Calculated properties

Ba1 I1 In1 O6 (P312, no. 149) by B3LYP → calculated band gap E_g 4.17 eV
As2 In4 N1 P1 (P3m1, no. 156), -1.5% biaxial strain in the (10-10) plane by SevenNet-0 (machine-learned potential) (remark: without LO-TO splitting) → highest Γ-point phonon frequency 471 1/cm
anhydrite (CaSO4), +1.6% uniaxial strain along [100] by PBEsol → calculated band gap E_g 6.03 eV
Co2 Fe1 Mg4 (I4/mmm, no. 139) by MACE-MPA-0 (machine-learned potential) → volume per atom 16.6 Å3/atom
As1 Bi1 Ga2 (I-42d, no. 122) by r2SCAN → maximum zone-centre vibrational frequency of the computational cell 246.3 1/cm
Al2 Ga1 Ge1 La2 (P-6m2, no. 187) by HISS+SOC (remark: without LO-TO splitting) → highest Γ-point phonon frequency 360 1/cm
Nb3 Pd8 Ta1 (C2/m, no. 12) by r2SCAN → volumetric mass density 11.66 g/cm^3, nearest-neighbor distance averaged over all atoms 2.785 Å, unit-cell parameter a 9.364 Å, length of lattice vector b 8.411 Å, c lattice constant 4.832 Å, cell angle beta (conventional cell) 101.1 deg
B2 Fe1 (P63/mmc, no. 194) by HSE06 (remark: without LO-TO splitting) → highest Γ-point phonon frequency 773 1/cm
Mg1 Se1 Te2 Zn2 (Imm2, no. 44) by HSE06 → calculated E_g (direct) 2.524 eV
Ta2Ge (I4/mmm) by BEEF-vdW → bulk resistivity × MFP, basal plane 14.76 10⁻¹⁶ Ω m², ρλ along the c-axis 11.15 10⁻¹⁶ Ω m²
In1 S3 Si1 (P-31m, no. 162), +1% biaxial strain in the (0001) plane, other dimensions held by vdW-DF3-opt2 → strain energy 1.841 meV atom⁻¹, mean in-plane normal stress in the tension-positive convention 1.481 GPa
Cr1 Sn2 (I4/mmm, no. 139) by LDA → volume per atom 17.7 Å3/atom; vs experimental value: Cr1 Sn2 (Fddd): volume 19.68 Å³/atom (diffraction)